According to HSE06 hybrid DFT, Tl2Ga2SiSe6 in I4/mcm has a calculated least direct gap of 2.23 eV.

At the HSE06 hybrid DFT level, Ba3ZnO4 in I-43d shows a calculated least direct gap of 4.43 eV.

As measured, MgTe (F-43m) has a band gap of 3.4 eV (zincblende, direct, low temperature). According to r2SCAN meta-GGA, MgTe in F-43m has a calculated least direct gap of 3.10 eV.

According to HSE06 hybrid DFT, LaYSe3 in Cmcm has a calculated least direct gap of 1.66 eV and a calculated band gap with spin-orbit coupling of 1.11 eV.

According to HSE06 hybrid DFT, PbBe3O4 in P-62c has a calculated least direct gap of 4.48 eV and a calculated band gap with spin-orbit coupling of 3.85 eV.

According to HSE06 hybrid DFT, Al2(TeO3)3 in P63/m has a calculated least direct gap of 4.90 eV and a calculated band gap with spin-orbit coupling of 4.88 eV.

At the HSE06 hybrid DFT level, K3Sr2Ca2Bi3F20 in Amm2 shows a calculated least direct gap of 5.97 eV.

According to HSE06 hybrid DFT, Ba5(BO3)3Br in C222_1 has a calculated least direct gap of 5.59 eV.

When InAs (sphalerite, F-43m) is measured, the band gap is 0.36 eV (at Γ). When InAs (zinc blende, F-43m) is measured, the band gap is 0.36 eV. At the HSE06 hybrid DFT level, InAs in P4_2/mnm shows a calculated least direct gap of 0.55 eV and a calculated band gap with spin-orbit coupling of 0.43 eV.

Experiment gives NdZnAsO (P4/nmm) a band gap of 1.9 eV (optical) and an optical gap of 1.9 eV (roughly, at an unstated temperature, by optical measurement). According to HSE06 hybrid DFT, NdZnAsO in R-3m (remark: 4f levels left out) has a calculated least direct gap of 1.37 eV and a calculated band gap with spin-orbit coupling of 1.13 eV.

According to r2SCAN meta-GGA, NbO2 in P2_1/c has a calculated least direct gap of 0.70 eV.

At the HSE06 hybrid DFT level, Hg(HF)2(OH)F in P2_1/m shows a calculated least direct gap of 4.71 eV and a calculated band gap with spin-orbit coupling of 4.41 eV.

At the HSE06 hybrid DFT level, SrTaOF5 in Pmmn shows a calculated least direct gap of 6.16 eV.

Measurements on SrTe (Fm-3m) find a smallest direct gap of 3.6 eV (optical spectroscopy). At the HSE06 hybrid DFT level, B1 SrTe shows a calculated least direct gap of 3.26 eV and a calculated band gap with spin-orbit coupling of 2.14 eV.

At the HSE06 hybrid DFT level, cubic perovskite SrSiO3 shows a calculated least direct gap of 5.41 eV and a calculated band gap with spin-orbit coupling of 4.72 eV.

According to HSE06 hybrid DFT, SrPt4P6 in R-3 has a calculated least direct gap of 1.51 eV and a calculated band gap with spin-orbit coupling of 1.26 eV.

According to HSE06 hybrid DFT, CsMg5H11 in P2_1 has a calculated least direct gap of 4.08 eV.

According to HSE06 hybrid DFT, Ca12Si3O16(OH)4 in P-4 has a calculated least direct gap of 5.75 eV.

At the HSE06 hybrid DFT level, antiferrodistortive EuTiO3 shows a calculated least direct gap of 0.52 eV.

In the lab, MoO3 (orthorhombic alpha-MoO3, Pnma) shows a smallest direct gap of 3.2 eV (nanostructure, diffuse reflectance spectroscopy). At the HSE06 hybrid DFT level, MoO3 in Cc shows a calculated least direct gap of 4.02 eV.

At the PBE0 level, Cs3K2Sr2Ta2O8F3 in P21/c shows a calculated least direct gap of 5.99 eV, a density of 4.21 g/cm³ and an energy above competing phases of 19 meV/atom.

At the HSEsol level, Li2PbO2 in P-1 shows a calculated least direct gap of 2.77 eV, a calculated band gap with spin-orbit coupling of 2.72 eV, a density of 6.39 g/cm³ and an energy above competing phases of 48 meV/atom.

At the HSE06 hybrid DFT level, CaBeAlPN4 in P3_1 shows a calculated least direct gap of 5.14 eV.

According to HSE06 hybrid DFT, AlTaN2 in P6_3mc has a calculated least direct gap of 1.53 eV and a calculated band gap with spin-orbit coupling of 1.11 eV.